Computed values

Compound & Symmetry & System & experimental value & Method & Remark & Result \\
\hline
n = 2 Ruddlesden–Popper Ba$_3$Zr$_2$O$_7$ & - & at the lattice parameters of Sr$_3$Zr$_2$O$_7$ & - & r2SCAN meta-GGA & doubtful: the result may have an error that comes from the set-up or the analysis & average distance from the Ba site to its first coordination shell 2.841 Å \\
MgCd$_3$Zn$_2$Te$_6$ & P3m1 & under biaxial strain of -1% in the (0001) plane & - & DFT (PBEsol) & - & (0001) out-of-plane strain 0.695 % \\
W$_3$O$_5$Se$_4$ & Amm2 & - & - & DFT (PBE) & doubtful: it includes the strain energy of another functional's geometry & enthalpy of formation -1.1 eV per atom \\
Y$_3$GaO$_6$ & Cmc2$_1$ & +0.5% uniaxial strain parallel to [001] & - & DFT (PBEsol) & - & V/N 13 Å³/atom \\
gamma′-AlNi$_3$ & Pm-3m & - & - & EAM (force field) & - & V/N 12 Å³/atom \\
CrSi$_2$ & P6$_4$22 & - & electron mass = 12 m_e (C40, density-of-states) & DFT (PBE) & - & electron effective mass m* 0.85 m0 \\
Fe2Pt2Pd3 & I4/mmm & - & - & AM05 & - & density of states within about 0.2 eV of the Fermi energy 1.322 states/eV per atom; spin polarization P close to the Fermi level -22.86 %; maximum local spin moment 2.931 Bohr magnetons \\
Ge2BC2 & I4/mmm & - & - & DFT (PBE) & - & enthalpy of formation 0.9 eV per atom \\
Zr2HfS6 & P-3m1 & - & - & SevenNet-0 (machine-learned potential) & - & enthalpy of formation -1.4 eV per atom \\
ordered AlAs$_{0.75}$P$_{0.25}$ & P3m1 & - & - & SevenNet-l3i5+D3(BJ) (machine-learned potential) & - & lowest zone-center optical phonon frequency (negative if imaginary) 56.21 cm⁻¹ \\
Mn2GaAlGe2 & P4mm & - & - & MACE-MPA-0 (machine-learned potential) & without LO-TO splitting & highest-frequency Γ mode without LO–TO splitting 286 cm⁻¹ \\
LaPbAlNbO$_6$ & P4/nmm & - & - & r²SCAN+rVV10 & - & density of states within about 0.4 eV of the Fermi energy 0.246 states/eV per atom; ΔE relative to the F-43m configuration -21.45 meV per atom \\
ordered Al$_{0.5}$In$_{1.5}$SbN & Cmm2 & P = 3 GPa & - & DFT-LDA & - & calculated bandgap 0.0 eV \\
Na$_3$PS$_2$Se$_2$ & Cc & Cc configuration & - & HSEsol & doubtful: it includes the strain energy of another functional's geometry & ΔE relative to the Fmm2 configuration 3.275 meV per atom \\
BaAl$_2$SnO$_6$ & R32 & - & - & DFT (PBEsol) & - & enthalpy of formation -2.4 eV per atom \\
Ga5PSb4 & R3m & - & - & PBE+D3 & doubtful: it includes the strain energy of another functional's geometry & enthalpy of formation -0.2 eV per atom \\
AlSe & - & sheet, +1.5% uniaxial strain along a shortest lattice vector, other dimensions held & - & r2SCAN meta-GGA & - & electron effective mass m* 0.34 m0 \\
In2Te3 & - & sheet & - & DFT (PBE) & doubtful & hole effective mass m$_h$* harmonically averaged over directions 0.329 m0 \\
Ir$_6$AgNi & P-6m2 & - & - & revTPSS & doubtful: it includes the strain energy of another functional's geometry & enthalpy of formation 0.3 eV per atom \\
ordered Hf$_{0.2}$Zr$_{0.8}$O$_2$ & R-3m & P = 3 GPa & - & DFT (PBE) & - & V/N 11 Å³/atom \\
SiTa & I-4m2 & - & - & DFT (PBEsol) & - & enthalpy of formation 0.1 eV per atom \\
Al$_2$CO & P-6m2 & P = 6 GPa & - & DFT (PBEsol) & - & calculated direct band gap 1.950 eV \\
CaIn$_2$Si$_2$O$_8$ & P-3c1 & - & - & MACE-MPA-0 (machine-learned potential) & - & enthalpy of formation -2.5 eV per atom \\
Co$_2$Cu & I4/mcm & P = 12 GPa & - & DFT (PBE) & - & net magnetic moment μ 1.1 μ_B/atom \\
cubic Laves phase TaCo$_2$ & - & +1.2% uniaxial strain parallel to [001] & unstrained TaCo2 (Fd-3m): volume = 12.59 Å³/atom (diffraction) & DFT (PBE) & - & V/N 13 Å³/atom \\
K$_2$PdF$_4$ & I4/mmm & - & - & MACE-MPA-0 (machine-learned potential) & - & c$_{44}$ 14.46 GPa; VRH Poisson's ratio 0.328; longitudinal wave speed c$_L$ in a polycrystal 4.188 km/s; shear sound speed (polycrystalline) 2.118 km/s; elastic Debye temperature θ$_D$ 270.5 K \\
ordered Zn$_{0.5}$Cd$_{0.5}$Ga$_{0.5}$Al$_{1.5}$O$_4$ & R3m & under biaxial strain of +1.5% in the (0001) plane, other dimensions fixed & - & r2SCAN meta-GGA & - & lowest zone-center optical phonon frequency (negative if imaginary) 148.9 cm⁻¹ \\
CoPt & Pm-3m & - & - & EAM (force field) & doubtful: the cell is unstable against strain in DFT & bulk elastic modulus 233 GPa \\
ordered Mg$_{0.5}$Cd$_{0.25}$Zn$_{0.25}$O & P3m1 & under biaxial strain of +3.6% in the (11-20) plane & - & DFT (PBE) & doubtful & ε(0) 10 \\
CSi$_{11}$ & R3 & - & - & GFN1-xTB (tight binding) & - & V/N 20 Å³/atom \\
MoSeO$_4$ & P2/m & P = 7.5 GPa & - & DFT (PBEsol) & - & distance from Se to its farthest first-shell neighbor 2.064 Å; relative change in volume ΔV/V$_0$ -3.551 % \\
PtIn2 & Fm-3m & at 4 GPa & PtIn2 (Fm-3m) at ambient pressure: volume = 21.37 Å³/atom (diffraction) & r2SCAN meta-GGA & - & V/N 21 Å³/atom \\